Computed values

PBEsol run on trigonal SrRhO6I (P312) finished: mean atomic volume = 14.0 Å^3/atom
r2SCAN run on monoclinic GeSnO4 (P2_1/c) finished: mean atomic volume = 10.7 Å^3/atom
HSE06 run on tetragonal TiSiO4 (P-42_1m) finished: mean atomic volume = 9.0 Å^3/atom
AM05 run on tetragonal Rb2RuCl4Br2 (I4/mmm) finished: mean atomic volume = 29.2 Å^3/atom
SOGGA run on V2CrPd (Ama2) (remark: doubtful) finished: mean atomic volume = 13.0 Å^3/atom
r2SCAN run on rhombohedral Ba3SrPd2Au (R3m) finished: mean atomic volume = 33.1 Å^3/atom
HSE06 run on orthorhombic Nb2Co3Ir3 (Fmmm) finished: mean atomic volume = 13.3 Å^3/atom
SevenNet-0 (machine-learned potential) run on chalcopyrite AgInSe2 (I-42d) finished: mean atomic volume = 29.1 Å^3/atom; vs observed: volume 27.00 Å³/atom (diffraction)
MACE-MPA-0 (machine-learned potential) run on hexagonal MgLaZn (P-62m) finished: mean atomic volume = 25.5 Å^3/atom
r²SCAN+rVV10 run on ZrRuCoAl (Imm2) finished: mean atomic volume = 14.4 Å^3/atom
PET-OMat-S (machine-learned potential) run on rhombohedral V2O3 (R-3) (remark: doubtful: it relaxed to a cell whose proportions differ from the given one's by over 8%) finished: mean atomic volume = 11.4 Å^3/atom; vs observed: V2O3 (R-3c): volume 9.88 Å³/atom (diffraction)
r2SCAN run on orthorhombic BaSr3Zn8Al2Sn6 (Fmm2) finished: mean atomic volume = 23.5 Å^3/atom
r2SCAN run on trigonal Ti2TaC2N (P-3m1) finished: mean atomic volume = 10.3 Å^3/atom
r2SCAN run on orthorhombic SrTiB4 (Cmmm) finished: mean atomic volume = 10.9 Å^3/atom
PBEsol run on Zr2TiSiO8 (Pm) finished: mean atomic volume = 12.0 Å^3/atom
PBEsol run on Sc4HfN5 (Immm) finished: mean atomic volume = 11.2 Å^3/atom